{"compound": "PtPd2Al", "space_group": "I4/mcm", "system": "(101)-oriented surface, slab thickness = 6.7 Å", "method": "r²SCAN", "E_surf [J m⁻²]": 1.6}
{"compound": "BiTaO4", "space_group": "P-1", "method": "GGA-PBEsol", "lattice parameter a [Å]": 5.556, "lattice constant b [Å]": 7.682, "c [Å]": 7.745, "observed": "a = 7.663, b = 5.588, c = 7.787 Å (neutron powder diffraction refinement, on the paper's own axes)"}
{"compound": "Sn5Ge2Si5", "space_group": "P3m1", "system": "substitutional aluminum impurity at the silicon site (Al_Si) (site 5 of 5), 1 out of 15", "method": "HSE", "substitution energy E_sub [eV]": -0.3}
{"compound": "CoCu2", "space_group": "P2/m", "method": "MEAM (force field)", "remark": "without LO-TO splitting", "highest Γ-point phonon frequency [cm⁻¹]": 232}
{"compound": "MoSSe", "space_group": "R3m", "system": "sheet, 4 layers", "method": "r2SCAN+D3(BJ)+SOC", "remark": "doubtful", "ionization energy [eV]": 4.6}
{"compound": "Mg2SeI2", "space_group": "R-3m", "system": "2D sheet, 2L", "method": "optB88-vdW", "average electron effective mass [mₑ]": 0.32}
{"compound": "Au5Ag3In6Sn2", "space_group": "Pmm2", "system": "neutral gold antisite on the indium site (Au_In) (site 4 of 4), 32-atom supercell, referenced to the pure elements", "method": "PET-OMAD-S (machine-learned potential)", "formation energy E_f [eV]": 0.5}
{"compound": "PtPd3Te8", "space_group": "P-3m1", "method": "r²SCAN", "E_form [eV per atom]": -0.4}
{"compound": "BaMgPt2Zn", "space_group": "I-4m2", "system": "substitutional gold impurity at the platinum site (Au_Pt), 1 out of 10", "method": "HSE", "substitution energy E_sub [eV]": 0.6}
{"compound": "Ir2BiO6", "space_group": "P-31m", "method": "HSE", "remark": "not the ground state", "D(E) averaged from about 0.4 eV below to about 0.4 eV above E_F [states/eV per atom]": 0.175, "spin polarization ratio near the Fermi energy [%]": -68.74, "maximum spin magnetic moment on a single atom [μB]": 0.722}
{"compound": "Al8C3N4", "space_group": "R-3m", "system": "Mn substituting for Al (next to 1 C and 3 N), 1 in 24", "method": "r²SCAN", "substitution energy E_sub [eV]": 2.4}
{"compound": "Ni3Ge4", "space_group": "C2/m", "system": "(001)-oriented surface, slab thickness = 14.0 Å", "method": "HSE", "workfunction [eV]": 4.5}
{"compound": "Co4SiGe", "space_group": "Pmc2_1", "system": "neutral germanium antisite on the cobalt site (Ge_Co) (next to 8 Co, 2 Ge and 3 Si), cell size N_atoms = 24", "method": "r²SCAN", "average displacement of first-nearest-neighbor atoms away from the defect site [Å]": 0.044, "maximum atomic displacement in the host lattice [Å]": 0.330}
{"compound": "CsRb2Ag3AsP", "space_group": "R3m", "method": "HSE", "Debye temperature from elastic wave velocities [K]": 150.1}
{"compound": "Mn3WO6", "space_group": "R3", "system": "substitutional gold impurity at the manganese site (Au_Mn) (site 2 of 3), 1 out of 12", "method": "r²SCAN", "calculated maximum gap around the Fermi energy [eV]": 0.866, "calculated HOMO-LUMO energy gap ΔE_HL [eV]": 0.000}
{"compound": "BaMgAg2V2O8", "space_group": "P-3", "system": "substitutional zirconium impurity at the vanadium site (Zr_V), 16.7% Zr doping", "method": "r²SCAN", "lattice parameter a [Å]": 5.544, "c [Å]": 7.239, "⟨d⟩ from the doped site to its 4 NNs [Å]": 1.959, "change in average atomic volume [%]": 1.616}